| Crystal | Space group | Method | Result | observed |
|---|---|---|---|---|
| alpha-WC | - | SCAN | volume per atom 10.3 Å^3/atom | volume = 10.32 Å³/atom (diffraction) |
| Bi6S4Se2Te3 | Cm | rev-vdW-DF2 | crystallographic density D_x 7.150 g/cm³; ⟨d_NN⟩ 2.898 Å; cell length a 21.76 Å; lattice constant b 4.185 Å; unit-cell parameter c 10.13 Å; angle between the a and c axes of the conventional cell 104.6 deg | - |